Compound & Space group & Case & experiment & Method & Theoretical E_gap [eV] \\
\hline
AgAu3Al4S2Te6 & P1 & - & - & vdW-DF-cx & 1.35 \\
ordered Sr0.2Ca0.8O & C2/m & - & - & r2SCAN & 4.08 \\
Pd8Al2Sb & C2/m & (100)-oriented surface, 19.8 Å film & - & HSE06 & 0.00 \\
Mg3N2 & R-3c & (11-20) surface, 5.4 Å film & bulk Mg3N2 (Ia-3): band gap = 2.8 eV & HSE06 & 1.02 \\
Hf8Co4CuRh3 & I4/mmm & - & - & r2SCAN & 0.00 \\
NiAs-type AlP & P63/mmc & (10-10) surface, 9.3 Å film & bulk AlP (F-43m): band gap = 2.42 eV (298 K) & HSE12 & 0.00 \\
Rb2Te5 & C2/m & (001)-oriented surface, 15.3 Å film & - & GW (G₀W₀@r²SCAN) & 1.34 \\
ZrSnSSe3 & Pm & 2D sheet, 1 layer & - & HSE06+D3 & 1.44 \\
Hf6AlInP2 & Amm2 & - & - & HSEsol & 0.00 \\
La2Sc2Ge2C & I4/mmm & - & - & optB88-vdW & 0.00 \\
Ca2OPo & P4/nmm & - & - & HSE03 & 2.35 \\
SrMnRhGe2 & - & slab model of the (100) surface, about 8 Å thick & - & HISS & 0.00 \\